{"compound": "WTi2S5Te", "space_group": "No. 156", "system": "on the lattice of WMo2S5Te", "method": "HSEsol", "calculated band gap [eV]": 0.00}
{"compound": "CsCaCuSe2", "space_group": "No. 67", "method": "DD-RSH-CAM", "calculated band gap [eV]": 4.27}
{"compound": "Ba2OsH6", "space_group": "No. 225", "method": "GW (G₀W₀@r2SCAN)", "calculated band gap [eV]": 3.26}
{"compound": "SrZn2Ge2", "space_group": "P-3m1", "system": "on the lattice of SrSn2Ge2", "experiment": "unstrained SrZn2Ge2 (I4/mmm): band gap 0 eV (metallic, no gap)", "method": "HSE06", "calculated band gap [eV]": 0.00}
{"compound": "FrLuSe2", "space_group": "No. 194", "method": "PBEsol", "calculated band gap [eV]": 1.64}
{"compound": "Ge3C", "space_group": "No. 166", "system": "+2.4% biaxial strain in the (0001) plane", "method": "r2SCAN", "calculated band gap [eV]": 0.00}
{"compound": "YCo2Sn", "space_group": "I4/mmm", "system": "on the lattice of YRh2Sn", "method": "PBEsol+DMFT", "calculated band gap [eV]": 0.00}
{"compound": "ordered Ba2Si0.25Ge0.75O4", "space_group": "No. 6", "method": "LDA", "calculated band gap [eV]": 4.13}
{"compound": "L12 Mn3Ge", "space_group": "No. 221", "system": "+1% biaxial strain in the (001) plane", "experiment": "unstrained Mn3Ge (phase not stated): band gap 0 eV (a metal, no gap)", "method": "HSE06", "calculated band gap [eV]": 0.00}
{"compound": "YInGe2O7", "space_group": "No. 5", "method": "HSE06", "calculated band gap [eV]": 4.78}
{"compound": "CsAg", "space_group": "No. 221", "method": "AK13", "calculated band gap [eV]": 1.09}
{"compound": "ordered Mg0.4Hg0.2Zn0.4Se", "space_group": "No. 119", "system": "at 0.5 GPa", "method": "r2SCAN", "calculated band gap [eV]": 1.43}
{"compound": "Li2BaZrO4", "space_group": "No. 121", "method": "HSE06", "calculated band gap [eV]": 5.65}
{"compound": "Ir2CoNi", "space_group": "No. 12", "method": "HSE06", "calculated band gap [eV]": 0.00}
{"compound": "MgSe", "space_group": "R3m", "experiment": "MgSe (zincblende, F-43m): band gap 4.0 eV", "method": "PBEsol", "calculated band gap [eV]": 2.52}
{"compound": "ErMnIr4", "space_group": "No. 216", "system": "on the lattice of ErMnCo4", "method": "HSE06", "calculated band gap [eV]": 0.00}
{"compound": "ordered In0.5Al0.5As0.5Sb0.5", "space_group": "No. 25", "system": "+2.4% uniaxial strain along [010], other dimensions held", "method": "HSE06", "calculated band gap [eV]": 0.52}
{"compound": "NbPd2", "space_group": "No. 71", "system": "at 2 GPa", "method": "r2SCAN+SOC", "calculated band gap [eV]": 0.00}
{"compound": "TiSe (titanium monoselenide)", "space_group": "No. 123", "method": "r2SCAN+rVV10", "calculated band gap [eV]": 0.00}
{"compound": "CoZnSn2O6", "space_group": "R3", "method": "HISS", "calculated band gap [eV]": 4.08}
{"compound": "ordered Cd0.25Mg0.75S", "space_group": "No. 25", "method": "revTPSS", "calculated band gap [eV]": 2.69}
{"compound": "TiAg2", "space_group": "No. 129", "method": "HISS", "calculated band gap [eV]": 0.00}
{"compound": "In2H2IBr3", "space_group": "No. 156", "method": "SG4", "calculated band gap [eV]": 0.00}
{"compound": "W3Ta2C5", "space_group": "No. 187", "method": "r2SCAN-L", "calculated band gap [eV]": 0.00}
{"compound": "Hf2PtPd", "space_group": "No. 123", "method": "HISS", "calculated band gap [eV]": 0.00}
{"compound": "Ti2NiB2", "space_group": "No. 65", "method": "PBEsol", "calculated band gap [eV]": 0.00}
{"compound": "ordered Ta0.5Nb0.5Cr2", "space_group": "No. 216", "method": "MS-B86bl", "calculated band gap [eV]": 0.00}
{"compound": "ordered In0.5Al0.5P", "space_group": "No. 160", "system": "+2% biaxial strain in the (11-20) plane", "experiment": "In0.5Al0.5P (alloy, F-43m): smallest direct gap 2.69 eV (film, 5 K)", "method": "HSE06", "calculated band gap [eV]": 1.83}
{"compound": "Zn7S3SeTe3", "space_group": "R3m", "method": "r2SCAN0+SOC", "calculated band gap [eV]": 1.87}
{"compound": "Sc2Ru3Sn", "space_group": "No. 12", "method": "rMS-RPBEl", "calculated band gap [eV]": 0.00}
{"compound": "SnSi9", "space_group": "I-4", "method": "HSE06", "calculated band gap [eV]": 1.15}
{"compound": "Ge3Si2C", "space_group": "No. 119", "system": "+1% biaxial strain in the (001) plane, other dimensions held", "method": "MVS", "calculated band gap [eV]": 0.00}